Simulation summary

trigonal TiGeO4 (P3121) by DFT-HSE06 => theoretical direct gap Eg^dir 6.35 eV, D_calc 2.98 g/cm3, formation energy with respect to competing phases 39 meV/atom
orthorhombic ScAlSe3 (Pnma) by DFT-r2SCAN => volume 26 Å3/atom
tetragonal SrRhGe3 (P4/nmm) by DFT-r2SCAN (remark: the magnetic order is undecided) => net magnetic moment μ 0.0 μB/atom
GaAl3Sb4 (Pmn21) by r²SCAN+rVV10 => D_calc 4.56 g/cm3, formation energy with respect to competing phases 12 meV/atom, crystal binding energy relative to isolated atoms 3.39 eV per atom
tetragonal TiAlGe (P4/nmm) by DFT-r2SCAN => E_f -0.4 eV per atom
monoclinic NiPtSi2(011) (P21/m), spin polarization neglected by DFT-r2SCAN => electron work function 4.9 eV
Th3W4N12 (Amm2) by DFT-r2SCAN => net magnetic moment μ 0.0 μB/atom
hexagonal Ca3Pd2C12 (P6/mmm) by DFT-r2SCAN => bulk modulus 135 GPa
triclinic Sc2HfO5 (P-1) by DFT-r2SCAN => ε(0) 20
tetragonal AgGaO2 (P-4m2) by DFT-HSE06 => theoretical direct gap Eg^dir 1.72 eV, theoretical band gap including spin-orbit coupling 1.63 eV [experiment: AgGaO2 (3-layer polytype, R-3m): band gap = 2.5 eV (powder, diffuse reflectance); AgGaO2 (Pna21): band gap = 2.19 eV (powder)]
tetragonal Th2MoO5 (I4/m) by DFT-r2SCAN => bulk modulus 195 GPa
monoclinic Ru3Zn (P21/m) by DFT-r2SCAN => bulk modulus 244 GPa
hexagonal ZrAl26B54 (P6/mmm) by DFT-r2SCAN => volume 9 Å3/atom
Ba2SrCu2Sc2O5Se2 (Cmmm) by DFT-r2SCAN => E_f -2.6 eV per atom
Mg3ZnO4 (I4/mmm) by DFT-r2SCAN => volume 9 Å3/atom
Ca8Ga12O25(O2) (R3m), (12-32) surface by DFT-r2SCAN => surface energy γ 1.1 J/m2
tetragonal BaFe8CoSi4 (I4/mcm) by DFT-r2SCAN => theoretical band gap Eg 0.0 eV
trigonal CuNi16IrO18 (P312) by r²SCAN+U => net magnetic moment μ 0.1 μB/atom
orthorhombic MnSi (Pnma) by DFT-r2SCAN => volume 13 Å3/atom [experiment: MnSi (P213): volume = 11.82 Å³/atom (diffraction)]
Fe14Cu3Al10Si (Pmm2) by DFT-r2SCAN => E_f -0.2 eV per atom
tetragonal Ba3Cr4P4 (I4/mmm) by r²SCAN+rVV10 => bulk modulus 33 GPa
trigonal Sc4Sb2N3(0001) (P-3m1) by DFT-r2SCAN => surface energy γ 0.1 J/m2
trigonal Ba2MgH6 (P-3m1) by r²SCAN+rVV10 => volume 14 Å3/atom
hexagonal LuSc2N(10-12) (P63/mmc) by DFT-r2SCAN => surface energy γ 1.4 J/m2